With DFT-r2SCAN, we obtain for Ru3ScSi2 [P6/mmm, No. 191] (remark: the magnetic order is undecided) a largest site-resolved magnetic moment of 0.35 μ_B, a saturation magnetic polarisation Js of 0.12 T, an abs(P(EF)) of 18 % and a magnetic energy difference ΔE = E_other − EFM (lowest-energy other order) of 4 meV per magnetic atom.
With DFT-r2SCAN, we obtain for AlFe2Ga [I4/mmm, No. 139] a largest site-resolved magnetic moment of 2.31 μ_B, a saturation magnetic polarisation Js of 0.00 T, an abs(P(EF)) of 0.0 % and a magnetic energy difference ΔE = E_other − EFM (lowest-energy other order) of -10 meV per magnetic atom.
When BaFMnSb (P4/nmm) is measured, the ordered moment is 3.66 μB (tetragonal ZrCuSiAs-type, for Mn, 4 K, neutron powder diffraction). Calculations on BaFMnSb [P4/nmm, No. 129] with r2SCAN+rVV10 yield a largest site-resolved magnetic moment of 4.17 μ_B, a saturation magnetic polarisation Js of 0.00 T and a magnetic energy difference ΔE = E_other − EFM (lowest-energy other order) of -328 meV per magnetic atom.
With DFT-r2SCAN, we obtain for ThFe3Ni2 [P6/mmm] a largest site-resolved magnetic moment of 2.73 μ_B, a saturation magnetic polarisation Js of 1.06 T, an abs(P(EF)) of 66 % and a magnetic energy difference ΔE = E_other − EFM (lowest-energy other order) of 8 meV per magnetic atom.
Calculations on Au2Yb [I4/mmm, No. 139] with DFT-r2SCAN yield a largest site-resolved magnetic moment of 0.34 μ_B, a saturation magnetic polarisation Js of 0.00 T, an abs(P(EF)) of 0.0 % and a magnetic energy difference ΔE = E_other − EFM (lowest-energy other order) of -12 meV per magnetic atom.
With DFT-r2SCAN, we obtain for Ni2FeGe [P4/mmm] a largest site-resolved magnetic moment of 2.84 μ_B, a saturation magnetic polarisation Js of 0.00 T, an abs(P(EF)) of 0.0 % and a magnetic energy difference ΔE = E_other − EFM (lowest-energy other order) of -36.7 meV per magnetic atom.
Calculations on CrH5Mn4O10 [Cm, No. 8] with r2SCAN+rVV10 (remark: the magnetic order is undecided) yield a largest site-resolved magnetic moment of 3.21 μ_B, a saturation magnetic polarisation Js of 0.19 T and a magnetic energy difference ΔE = E_other − EFM (lowest-energy other order) of -42 meV per magnetic atom.
Calculations on F2Mn2OSe2Sr2 [I4/mmm, No. 139] with DFT-r2SCAN yield a largest site-resolved magnetic moment of 3.94 μ_B, a saturation magnetic polarisation Js of 0.00 T and a magnetic energy difference ΔE = E_other − EFM (lowest-energy other order) of -161 meV per magnetic atom.
Calculations on MoB2C [R-3m] with DFT-r2SCAN yield a largest site-resolved magnetic moment of 1.56 μ_B, a saturation magnetic polarisation Js of 0.00 T, an abs(P(EF)) of 0.0 % and a magnetic energy difference ΔE = E_other − EFM (lowest-energy other order) of -38 meV per magnetic atom.
With r2SCAN+U, we obtain for Fe2Li3O5 [C2/m, No. 12] a largest site-resolved magnetic moment of 3.66 μ_B, a saturation magnetic polarisation Js of 0.00 T and a magnetic energy difference ΔE = E_other − EFM (lowest-energy other order) of -96 meV per magnetic atom.
With DFT-r2SCAN, we obtain for Ca5Ga2N4 [Cmce] a largest site-resolved magnetic moment of 0.04 μ_B, a saturation magnetic polarisation Js of 0.04 T and an abs(P(EF)) of 69 %.
With r2SCAN+rVV10, we obtain for CrO(OH) [Pmn21] a largest site-resolved magnetic moment of 2.37 μ_B, a saturation magnetic polarisation Js of 0.00 T and a magnetic energy difference ΔE = E_other − EFM (lowest-energy other order) of -16 meV per magnetic atom.